VAg3 in #221, (111) facet, 9.5 Å thin film; LDA (VWN); net magnetic moment μ: 0.8 Bohr magnetons per atom
CaCoNiAs2 in #119, (100) facet, 4.0 Å thin film; PBEsol; net magnetic moment μ: 0.0 Bohr magnetons per atom
VSnSe2S2, sheet; PBE; net magnetic moment μ: 0.1 Bohr magnetons per atom
fct FePt; PBEsol; net magnetic moment μ: 1.6 Bohr magnetons per atom; vs experiment: net moment = 1.7 μB/atom
CoFe, (110) surface slab, ~10 Å thick, outermost Fe replaced by Ag; PBEsol; net magnetic moment μ: 1.6 Bohr magnetons per atom
L12 Fe3Pt in Pm-3m; PBE; net magnetic moment μ: 2.0 Bohr magnetons per atom; vs experiment: Fe0.75Pt0.25 (alloy, Fm-3m): saturation moment per atom = 2.2 μB (magnetization)
CoCuAl2 in #123, (110) facet, 4.0 Å thin film; PW91; net magnetic moment μ: 0.2 Bohr magnetons per atom
FePS3 in #12, 2D sheet, 2L; rev-vdW-DF2; net magnetic moment μ: 0.7 Bohr magnetons per atom